Simulation summary

Crystal	Space group	System	Functional	Remark	Result	lab value
ordered W$_{0.5}$Mo$_{0.5}$O$_{3}$	P4cc	-	DFT-PBEsol	-	volume 13 Å³/atom	-
half-Heusler NiSbSc	-	-	DFT (LDA)	doubtful: the gap is so narrow that the bands may be inverted	mean electron effective mass 0.82 m_e	-
ordered Sc$_{0.5}$Ga$_{0.5}$N	R$\bar{3}$m	under biaxial strain of -0.5% in the (10$\bar{1}$0) plane	DFT-PBE	-	lowest optical phonon at the zone centre (negative if imaginary) 122.0 cm⁻¹; mean electronic relative permittivity 9.043; long-wavelength refractive index (mean over directions) 3.007	-
ordered HgSe$_{0.5}$Te$_{0.5}$	P3m1	using the Cd$_{2}$SeTe cell parameters	DFT-PBE	without LO-TO splitting	highest zone-center phonon frequency 155 cm-1	-
iridium platinum nickel silicide (IrPt$_{3}$Ni$_{4}$Si$_{8}$)	Pm	-0.8% uniaxial deformation along [100]	SCAN	-	density of states within about 0.4 eV of the Fermi level 0.251 states/eV per atom	-
Fe-Ni compound FeNi	Pm$\bar{3}$m	-	DFT (LDA)	-	density of states within about 0.2 eV of the Fermi level 1.639 states/eV per atom; spin polarisation near the Fermi level -83.54 %; largest spin moment on one atom 2.583 μB	FeNi (alloy, Fm-3m): ordered moment 2.6 μB (for Fe, neutron diffuse scattering)
ordered Ge$_{0.25}$Si$_{0.75}$	P3m1	-	TPSS	-	volume 21 Å³/atom	-
iron gallium sulfide (FeGa$_{2}$S$_{4}$)	-	nanosheet, in-plane ε$_{xx}$ = ε$_{yy}$ = +0.75%	PBE+rVV10L	-	density of states within about 0.2 eV of the Fermi level 0.576 states/eV per atom; spin polarisation near the Fermi level -50.99 %; largest spin moment on one atom 3.293 μB	-
Ru-Au compound RuAu$_{4}$	R$\bar{3}$m	under biaxial strain of +0.75% in the (0001) plane	DFT-r2SCAN	-	net magnetic moment 0.3 μB/atom	-
GeSc2Te4	I-4m2	-	DFT-PBEsol	-	formation energy -0.8 eV/atom	-
T2-Al$_{2}$C$_{2}$Mg	P$\bar{3}$m1	ε$_{biax}$ = -2.4% in the (11$\bar{2}$0) plane, all other strains zero	GLLB-SC	-	theoretical smallest direct gap 4.283 eV	-
Rh	-	-	DFT (LDA)	-	volume 13 Å³/atom	volume 13.75 Å³/atom (diffraction)
Ni-Ga-Sn compound Ni$_{3}$Ga$_{2}$Sn$_{2}$	Cm	+2% uniaxial deformation along [100]	r²SCAN+rVV10	-	density of states within about 0.2 eV of the Fermi level 0.451 states/eV per atom	-
GeSb2Te4	-	sheet	DFT-PBE	-	mean distance to the nearest neighbour 2.990 Å; height between the outermost atoms 11.16 Å; lattice constant a 4.268 Å; mean distance from the Sb site to its 6 nearest neighbours 3.102 Å	-
CdAl4O7	C2/c	-1.2% uniaxial strain along [100]	DFT-r2SCAN	-	energy relative to the unstrained cell 0.834 meV/atom; uniaxial stress, positive in tension -1.707 GPa	-
lead zirconium oxide (PbZrO$_{3}$)	P4mm	under biaxial strain of -1.5% in the (100) plane	DFT-PBE	-	volume 15 Å³/atom	unstrained PbZrO3 (Pbam): volume 14.25 Å³/atom (300 K, diffraction)